Task: estimate the PBEsol+D3 result for pyrite-type ZnO₂ (+1% biaxial strain parallel to (110)).
Answer: strain-induced change in total energy 1.808 meV per atom and average in-plane stress (σxx + σyy)/2 (tensile > 0) 2.982 GPa

Task: estimate the HSE result for ordered In₁.₅Ga₀.₅NAs (space group Cm).
Answer: theoretical Eg 0.00 eV

Task: estimate the MACE-MPA-0 (machine-learned potential) result for InGa5B2P8 (space group R3m).
Answer: bulk elastic modulus 80 GPa

Q: What does PET-OMat-S+D3(BJ) (machine-learned potential) give for Sc₂GeSe₄ (space group R3̄m) (remark: without LO-TO splitting)?
A: The ω_max(Γ) is 290 cm-1.

Q: What does r²SCAN+D4 give for GaTe (space group Fmm2) (using the AlTe cell parameters)?
A: The theoretical Eg is 0.78 eV.
Measurements on unstrained GaTe (C2/m) find a band gap of 1.69 eV (298 K).

Q: What does r²SCAN+SOC give for Co₂FeAl (space group P4/mmm)?
A: The average DOS within approximately ±0.2 eV of the Fermi level is 0.245 states/eV per atom, the highest spin magnetic moment among all atomic sites is 2.937 Bohr magnetons and the magnitude of the largest atomic orbital magnetic moment is 0.041 Bohr magnetons.
Experimentally, CoFe0.5Al0.5 (Pm-3m) has an ordered moment of 2.68 μB (film, 10 nm, for Fe, 300 K, XMCD sum rules).

Q: What does SevenNet-l3i5 (machine-learned potential) give for LaLuAg₂Cu₂Zn₆ (space group Imm2) (-0.8% biaxial strain parallel to (010))?
A: The wavenumber of the lowest-lying optical phonon at the Brillouin zone centre (negative if imaginary) is 42.09 cm-1.

Task: estimate the r²SCAN result for AlB₂PAs₂ (space group Imm2).
Answer: E_form -0.22 eV atom⁻¹

Task: estimate the GGA-PBEsol result for Cu3Au-type MnPt₃ (+0.8% biaxial strain parallel to (110)).
Answer: wavenumber of the lowest-lying optical phonon at the Brillouin zone centre (negative if imaginary) 120.7 cm-1

Task: estimate the HSE result for CeCuGe (space group P63/mmc).
Answer: theoretical Eg 0.00 eV

Q: What does r²SCAN give for ordered Cs₁.₅Li₁.₅Bi (space group R3̄m)?
A: The mh* (harmonic average over directions) is 1.259 m_e.

Task: estimate the DFT-LDA result for ZrSHCl (space group R3m) ([11̄00] axis strained by +2.4%, remaining dimensions unchanged).
Answer: strain-induced change in total energy 5.463 meV per atom and axial stress under uniaxial loading (tensile positive) 4.490 GPa

Q: What does GFN1-xTB (tight binding) give for BeTe (space group F-43m) (+1% uniaxial strain along [001], other dimensions held)?
A: The strain-induced change in total energy is 0.954 meV per atom and the axial stress under uniaxial loading (tensile positive) is 1.410 GPa.

Task: estimate the LC-ωPBE result for full-Heusler NbFe₂Al (space group Fm3̄m) (+2% biaxial strain parallel to (110)).
Answer: V/N 12.5 A^3/atom

Task: estimate the LC-ωPBE result for BaCN₂ (space group R3̄m) (-0.5% biaxial strain parallel to (0001)).
Answer: theoretical Eg 9.24 eV

Task: estimate the GGA-PBEsol result for Pt (space group Fm-3m).
Answer: a-axis length 3.916 angstrom, ρ_calc 21.57 g cm⁻³, mean nearest-neighbour distance 2.769 angstrom and average distance between Pt and its 12 nearest neighbours 2.769 angstrom
Measurements on it find a = 3.92 Å (cubic) and a density of 21.45 g/cm³ (pure).

Q: What does mBEEF give for Cs4AuIBrCl (space group P2/m)?
A: The alloy formation enthalpy from the P2/m parent compounds Cs₄AuBr₂Cl and Cs₄AuI₂Cl is -0.580 meV per atom.

Q: What does r²SCAN give for SrNiSi (space group P4/nmm) (+1% (001) biaxial strain, out-of-plane dimension fixed)?
A: The mean nearest-neighbour distance is 2.600 angstrom, the minimum first-shell distance around Sr is 3.230 angstrom and the longest center-to-vertex distance in the Sr coordination polyhedron is 3.298 angstrom.

Q: What does OFR2 give for Nb2CoAl8 (space group P4/mmm)?
A: The V/N is 15.2 A^3/atom.

Task: estimate the r²SCAN result for LiSnH (space group P2₁/m).
Answer: V/N 17.1 A^3/atom

Task: estimate the r²SCAN+SOC result for TlScCdF6 (space group P312).
Answer: V/N 18.3 A^3/atom

Task: estimate the GGA-PBEsol result for CuHg₂GaSe₄ (space group I4̄) (applied [110]–[001] shear of +1.5%) (remark: without LO-TO splitting).
Answer: ω_max(Γ) 238 cm-1

Q: What does PET-MAD-S 1.6 (machine-learned potential) give for W₂ZnO₄ (space group Fd3̄m) (remark: without LO-TO splitting)?
A: The ω_max(Γ) is 713 cm-1.

Q: What does r²SCAN give for ZnAl₂SnO₆ (space group R3)?
A: The wavenumber of the lowest-lying optical phonon at the Brillouin zone centre (negative if imaginary) is 142.2 cm-1, the mean clamped-ion dielectric constant is 3.692, the polarization-averaged long-wavelength refractive index is 1.921 and the extraordinary minus ordinary refractive index is -0.049.

Task: estimate the PET-MAD-S 1.6 (machine-learned potential) result for Sn₂GeSTe₂ (space group P3m1).
Answer: E_form -0.22 eV atom⁻¹

Task: estimate the HSE result for ZrAuAg2 (space group I-4m2).
Answer: theoretical Eg 0.00 eV

Q: What does HSE06+D3 give for ordered BCl₀.₅Br₂.₅ (space group Pm) (external pressure of 4 GPa) (remark: without LO-TO splitting)?
A: The ω_max(Γ) is 926 cm-1.

Task: estimate the PET-MAD-S 1.6 (machine-learned potential) result for Mg₃TiRh₄ (space group R3̄m) (remark: without LO-TO splitting).
Answer: ω_max(Γ) 321 cm-1

Q: What does BLYP give for ordered Ba₀.₅Sr₀.₅CdSi₀.₇₅Ge₀.₂₅ (space group I4mm)?
A: The theoretical Eg is 0.00 eV.

Q: What does HSE give for B2 SrO?
A: The theoretical Eg is 4.30 eV.
In the lab, SrO (phase not stated) shows a band gap of 5.7 eV (indirect, approximate).

Q: What does GGA-PBEsol give for Ba4BiSbO8 (space group Cmmm)?
A: The electron band mass is 0.48 m_e.

Task: estimate the SevenNet-0 (machine-learned potential) result for MnS (space group I4̄m2) (remark: doubtful).
Answer: V/N 22.6 A^3/atom
In the lab, MnS (F-43m) shows a volume of 21.95 Å³/atom (diffraction).